Calculated properties

According to DFT-PBEsol, ZrO2 (space group P42/nmc) (at 4 GPa) has a mean atomic volume of 10.9 Å³/atom. Measurements on ZrO2 (P42/nmc) at ambient pressure find a volume of 11.13 Å³/atom (diffraction).